PBE+SOC predicts that CdHg₃ (space group P6₃/mmc) (remark: doubtful) has a density of states within about 0.2 eV of the Fermi level of 0.291 states/eV per atom.
r2SCAN predicts that L12 LuPt₃ (space group Pm-3m) has a density of states within about 0.2 eV of the Fermi level of 0.642 states/eV per atom and a mean Fermi velocity of 4.268 10⁵ m/s.
PBE gives PbRuO3 (space group Pm-3m) a density of states within about 0.2 eV of the Fermi level of 0.539 states/eV per atom, a spin polarisation near the Fermi level of -7.12 % and a largest spin moment on one atom of 1.071 μB.
HSE06 predicts that ZrTiO4 (space group I-4m2) (+1.6% biaxial strain in the (001) plane) has a calculated smallest direct gap of 3.809 eV. In the lab, unstrained ZrTiO4 (alloy, Pbcn) shows a band gap of 3.65 eV (diffuse reflectance at room temperature).
r2SCAN+rVV10 gives Mn2P2S3Se3 (space group R3) (-0.5% biaxial strain in the (0001) plane) a net magnetic moment of 0.00 μB/atom.
MACE-MPA-0+D3(BJ) (machine-learned potential) predicts that CO₆Pb₂ (space group C2) has a shear modulus (Hill average) of 25.84 GPa, a Young's modulus (Hill average) of 69.61 GPa, a Poisson's ratio (Hill average) of 0.347, a longitudinal speed of sound in a polycrystal of 3.733 km/s, a transverse speed of sound in a polycrystal of 1.807 km/s and an elastic Debye temperature of 262.8 K.
RPBE gives a sheet of Cl₃Cr (in the CrBr₃ lattice) an ionization energy of 6.89 eV.
PBE+U predicts that SrMg5EuSi3 (space group P4mm) has a volume of 23.9 Å³/atom.
HSE06@PBE predicts that Cs₄H₄O₁₆SSe₃ (space group P1) has a calculated band gap of 5.76 eV.
PET-OMat-S (machine-learned potential) gives Cu2Al2SbPCl2 (space group C2) (-1.6% biaxial strain in the (100) plane) a volume of 25.5 Å³/atom.
SevenNet-l3i5 (machine-learned potential) gives Ni2AgSn2 (space group P3m1) (remark: without LO-TO splitting) a highest zone-center phonon frequency of 217 cm-1.
GFN1-xTB (tight binding) predicts that GeO₈Ti₃ (space group P-4m2) (remark: doubtful: it relaxed to a cell whose proportions differ from the given one's by over 8%) has a volume of 10.2 Å³/atom.
PET-OMAD-S (machine-learned potential) predicts that Ge₅N₈Sn (space group Pm) has a formation energy of -0.10 eV/atom.
HSE06 predicts that C₃Si₂ (space group I-4m2) (+1.2% axial strain in the [001] direction) has a calculated band gap of 2.00 eV.
HSE06@PBE gives InGaAlN3 (space group P3m1) (+0.75% biaxial strain in the (0001) plane) a calculated band gap of 1.88 eV.
RPBE+D3 gives GaIn₂P₃ (space group Imm2) (remark: doubtful: it includes the strain energy of another functional's geometry) a formation energy of -0.31 eV/atom.
PBEsol predicts that Co₂NiRuSi₈ (space group C2/m) ((010)-plane biaxial strain: +1%) (remark: doubtful: the average over energy may be far from the value at the Fermi level itself, and can even change the other way) has a density of states within about 0.4 eV of the Fermi level of 0.374 states/eV per atom.
PBE gives AlSn₃V₁₂ (space group Pmmm) (+2.25% biaxial strain in (100), no Poisson relaxation) (remark: doubtful) a density of states within about 0.4 eV of the Fermi level of 1.304 states/eV per atom.
SevenNet-l3i5 (machine-learned potential) gives Ge₂O₆Ti (space group C2) a formation energy of -2.09 eV/atom.
PBEsol gives MoAg (space group Cmmm) (+2.4% biaxial strain in the (010) plane, other dimensions held) a density of states within about 0.2 eV of the Fermi level of 0.725 states/eV per atom, a mean Fermi velocity of 5.335 10⁵ m/s, an energy relative to the unstrained cell of 20.06 meV/atom and a mean in-plane stress, positive in tension of 8.319 GPa.
MS2 gives NbW3 (space group R-3m) a calculated band gap of 0.00 eV.
PBEsol gives cubic BaO₃Ti a lattice constant a of 3.972 Å, a density of 6.181 g/cm³, a mean distance to the nearest neighbour of 2.150 Å, a shortest distance from Ti to its first shell of neighbours of 1.986 Å and a longest distance from Ti to its first shell of neighbours of 1.986 Å. Experimentally, it has a = 4.012 Å (cubic perovskite, cubic phase, stable above 393 K) and a density of 6.02 g/cm³ (cubic).
GFN1-xTB (tight binding) gives InN ((0001)-plane biaxial strain: +1.2%) a lowest optical phonon at the zone centre (negative if imaginary) of 67.51 cm⁻¹.
r2SCAN gives Ag₂AlGaS₄ (space group I-4) a hole mass (harmonic mean over directions) of 0.759 m_e.
PBEsol gives Ta (space group Im-3m) (+1% biaxial strain in the (001) plane) a density of states within about 0.2 eV of the Fermi level of 1.322 states/eV per atom, a mean Fermi velocity of 6.040 10⁵ m/s, an energy relative to the unstrained cell of 2.303 meV/atom and a mean in-plane stress, positive in tension of 2.290 GPa.
PBE predicts that HfZr3N4 (space group Cmmm) (+0.8% biaxial strain in the (010) plane) has a lattice constant a of 6.534 Å, a lattice constant b of 9.138 Å, a lattice constant c of 3.264 Å, a density of 8.661 g/cm³, a mean distance to the nearest neighbour of 2.272 Å and a shortest distance from Zr to its first shell of neighbours of 2.285 Å.
LAK predicts that Hf2Zr2WC5 (space group R-3m) has a density of states within about 0.2 eV of the Fermi level of 0.187 states/eV per atom.
r2SCAN gives La3Mg (space group Pm-3m) a density of 5.404 g/cm³, a mean distance to the nearest neighbour of 3.632 Å, a lattice constant a of 5.137 Å and a mean distance from the Mg site to its 12 nearest neighbours of 3.632 Å.
PBE gives InN₃Sc₂ (space group P-3m1) a mean electronic relative permittivity of 9.386.
PBEsol gives GeHf₂N₄ (space group P2₁/m) a volume of 14.5 Å³/atom.
revPBE+D3(BJ) gives paraguanajuatite (Bi₂Se₃) a volume of 27.4 Å³/atom. In experiments on it, the volume is 28.38 Å³/atom (diffraction).
PBE predicts that Ba₂O₉SrTi₃ (space group Cmmm) (external pressure of 12 GPa) has a volume of 12.0 Å³/atom.